Computed values

compound; symmetry; case; method; result; measured
LiTaOsSi; #216; temperature: 300; Boltzmann equation in r²SCAN; "mean lattice thermal conductivity in r2SCAN at 300 K 27.4 W/(m K); lattice thermal conductivity in its worst direction at 300 K by the Boltzmann equation in r2SCAN 27.36 W/(m K); ratio of the best direction's lattice thermal conductivity to the worst's at 300 K by the Boltzmann equation in r2SCAN 1.00; mean width of the phonons, as a share of their frequency, at 300 K by the Boltzmann equation in r2SCAN 0.48 %; share of the lattice thermal conductivity that is tunnelling between modes at 300 K by the Boltzmann equation in r2SCAN 0.76 %"; -
TaNiGa; F-43m; temperature: 300; Boltzmann equation in r²SCAN; "mean lattice thermal conductivity in r2SCAN at 300 K 27.5 W/(m K); lattice thermal conductivity in its worst direction at 300 K by the Boltzmann equation in r2SCAN 27.50 W/(m K); ratio of the best direction's lattice thermal conductivity to the worst's at 300 K by the Boltzmann equation in r2SCAN 1.00; mean width of the phonons, as a share of their frequency, at 300 K by the Boltzmann equation in r2SCAN 0.47 %; share of the lattice thermal conductivity that is tunnelling between modes at 300 K by the Boltzmann equation in r2SCAN 0.18 %"; -
Ba7Hf(BO3)6; R-3; temperature: 300; Boltzmann equation in r²SCAN; "mean lattice thermal conductivity in r2SCAN at 300 K 1.11 W/(m K); lattice thermal conductivity in its worst direction at 300 K by the Boltzmann equation in r2SCAN 1.05 W/(m K); ratio of the best direction's lattice thermal conductivity to the worst's at 300 K by the Boltzmann equation in r2SCAN 1.17; mean width of the phonons, as a share of their frequency, at 300 K by the Boltzmann equation in r2SCAN 3.47 %; share of the lattice thermal conductivity that is tunnelling between modes at 300 K by the Boltzmann equation in r2SCAN 28.62 %"; -
BePt4S5; I-4m2; temperature: 300; Boltzmann equation in r²SCAN; "mean lattice thermal conductivity in r2SCAN at 300 K 47.5 W/(m K); lattice thermal conductivity in its worst direction at 300 K by the Boltzmann equation in r2SCAN 24.19 W/(m K); ratio of the best direction's lattice thermal conductivity to the worst's at 300 K by the Boltzmann equation in r2SCAN 2.45; mean width of the phonons, as a share of their frequency, at 300 K by the Boltzmann equation in r2SCAN 0.30 %; share of the lattice thermal conductivity that is tunnelling between modes at 300 K by the Boltzmann equation in r2SCAN 0.00 %"; -
Mg2Ge3O8; P63mc; temperature: 300; Boltzmann equation in r²SCAN; "mean lattice thermal conductivity in r2SCAN at 300 K 13.3 W/(m K); lattice thermal conductivity in its worst direction at 300 K by the Boltzmann equation in r2SCAN 9.31 W/(m K); ratio of the best direction's lattice thermal conductivity to the worst's at 300 K by the Boltzmann equation in r2SCAN 1.65; mean width of the phonons, as a share of their frequency, at 300 K by the Boltzmann equation in r2SCAN 1.30 %; share of the lattice thermal conductivity that is tunnelling between modes at 300 K by the Boltzmann equation in r2SCAN 4.00 %"; -
CsBaSb; #194; temperature: 300; Boltzmann equation in r²SCAN; "mean lattice thermal conductivity in r2SCAN at 300 K 0.73 W/(m K); lattice thermal conductivity in its worst direction at 300 K by the Boltzmann equation in r2SCAN 0.73 W/(m K); ratio of the best direction's lattice thermal conductivity to the worst's at 300 K by the Boltzmann equation in r2SCAN 1.02; mean width of the phonons, as a share of their frequency, at 300 K by the Boltzmann equation in r2SCAN 5.90 %; share of the lattice thermal conductivity that is tunnelling between modes at 300 K by the Boltzmann equation in r2SCAN 12.00 %"; -
RbWSbO6; #91; temperature: 300; Boltzmann equation in r²SCAN; "mean lattice thermal conductivity in r2SCAN at 300 K 1.78 W/(m K); lattice thermal conductivity in its worst direction at 300 K by the Boltzmann equation in r2SCAN 1.58 W/(m K); ratio of the best direction's lattice thermal conductivity to the worst's at 300 K by the Boltzmann equation in r2SCAN 1.38; mean width of the phonons, as a share of their frequency, in r2SCAN at 300 K 5.0 %; share of the lattice thermal conductivity that is tunnelling between modes at 300 K by the Boltzmann equation in r2SCAN 36.00 %"; -
K2YScO4; #166; temperature: 300; Boltzmann equation in r²SCAN; "mean lattice thermal conductivity in r2SCAN at 300 K 5.9 W/(m K); lattice thermal conductivity in its worst direction at 300 K by the Boltzmann equation in r2SCAN 3.19 W/(m K); ratio of the best direction's lattice thermal conductivity to the worst's at 300 K by the Boltzmann equation in r2SCAN 2.29; mean width of the phonons, as a share of their frequency, at 300 K by the Boltzmann equation in r2SCAN 3.36 %; share of the lattice thermal conductivity that is tunnelling between modes at 300 K by the Boltzmann equation in r2SCAN 5.66 %"; -
ZnSnP2; #33; temperature: 300; Boltzmann equation in r²SCAN; "mean lattice thermal conductivity in r2SCAN at 300 K 36.8 W/(m K); lattice thermal conductivity in its worst direction at 300 K by the Boltzmann equation in r2SCAN 35.93 W/(m K); ratio of the best direction's lattice thermal conductivity to the worst's at 300 K by the Boltzmann equation in r2SCAN 1.05; mean width of the phonons, as a share of their frequency, at 300 K by the Boltzmann equation in r2SCAN 0.34 %; share of the lattice thermal conductivity that is tunnelling between modes at 300 K by the Boltzmann equation in r2SCAN 0.36 %"; ZnSnP2 (I-42d): thermal conductivity 4.2 W/(m K) (polycrystal, 300 K, flash thermal diffusivity)
PbPt2GaAl3O11; P63mc; temperature: 300; Boltzmann equation in r²SCAN; "mean lattice thermal conductivity in r2SCAN at 300 K 4.9 W/(m K); lattice thermal conductivity in its worst direction at 300 K by the Boltzmann equation in r2SCAN 4.51 W/(m K); ratio of the best direction's lattice thermal conductivity to the worst's at 300 K by the Boltzmann equation in r2SCAN 1.13; mean width of the phonons, as a share of their frequency, in r2SCAN at 300 K 1.2 %; share of the lattice thermal conductivity that is tunnelling between modes at 300 K by the Boltzmann equation in r2SCAN 8.89 %"; -
ZnGaGeN3; #21; temperature: 300; Boltzmann equation in r²SCAN; "mean lattice thermal conductivity in r2SCAN at 300 K 75.7 W/(m K); lattice thermal conductivity in its worst direction at 300 K by the Boltzmann equation in r2SCAN 72.68 W/(m K); ratio of the best direction's lattice thermal conductivity to the worst's at 300 K by the Boltzmann equation in r2SCAN 1.09; mean width of the phonons, as a share of their frequency, at 300 K by the Boltzmann equation in r2SCAN 0.35 %; share of the lattice thermal conductivity that is tunnelling between modes at 300 K by the Boltzmann equation in r2SCAN 0.59 %"; -
Be2Al2O5; Pna21; temperature: 300; Boltzmann equation in r²SCAN; "mean lattice thermal conductivity in r2SCAN at 300 K 19.8 W/(m K); lattice thermal conductivity in its worst direction at 300 K by the Boltzmann equation in r2SCAN 14.66 W/(m K); ratio of the best direction's lattice thermal conductivity to the worst's at 300 K by the Boltzmann equation in r2SCAN 1.84; mean width of the phonons, as a share of their frequency, at 300 K by the Boltzmann equation in r2SCAN 0.83 %; share of the lattice thermal conductivity that is tunnelling between modes at 300 K by the Boltzmann equation in r2SCAN 3.48 %"; -